DFT results

| crystal | symmetry | system | theory | remark | result | lab value |
|---|---|---|---|---|---|---|
| CaScMn2Ge2 | P-3m1 | spins parallel | r²SCAN | - | magnetization M 1.24 Bohr magnetons per atom | - |
| Cu₂AlBSe₄ | I-4 | - | GGA-PBEsol | - | lowest zone-center optical phonon frequency (negative if imaginary) 66.40 cm^-1 | - |
| BaYAgSe₃ | Cmcm | -1% biaxial strain in the (001) plane | GGA-PBEsol | - | theoretical smallest direct gap 1.457 eV | - |
| VSn2Se6 | C2/m | +2% uniaxial strain along [010] | HSE06+D3(BJ) | - | maximum local spin moment 1.455 μ_B | - |
| La₅ZnPb₃ | P6₃/mcm | +0.8% biaxial strain in the (0001) plane | GGA-PBEsol | - | electronic density of states near the Fermi level (within about 0.4 eV) 1.135 states/eV per atom; strain energy per atom 1.388 meV per atom; mean in-plane stress σ∥ (positive = tensile) 0.971 GPa | - |
| KBa₂O₆I | R-3 | - | HLE16 | doubtful: the cell's symmetry or starting geometry may have kept it from a lower structure | theoretical Eg 3.44 eV | - |
| B-Ta2O5 | C2/c | - | HSE | - | cell length a 12.82 Å; b-axis lattice constant 4.874 Å; lattice parameter c 5.539 Å; ρ 8.721 g/cm3; ⟨dNN⟩ 1.890 Å; lattice parameter β (conventional cell) 103.5 degrees | a = 12.785, b = 4.854, c = 5.528 Å (X-ray powder diffraction, on the paper's own axes); Ta2O5 (rhombic): density 8.2 g/cm³ |
| Mg₂AgF₅ | Cmcm | -1% biaxial strain in the (001) plane | SevenNet-l3i5 (machine-learned potential) | - | strain energy per atom 0.939 meV per atom; mean in-plane stress σ∥ (positive = tensile) -1.165 GPa | - |